Cu2CdB2O6 (P21/c): calculated and measured properties

Volume: calculated: DFT (r2SCAN) 11.04 Å³/atom; r²SCAN+U 10.99 Å³/atom | expt.: 10.79 Å³/atom (diffraction)
Néel temperature: calculated: r²SCAN+U 12 K | expt.: 9.8 K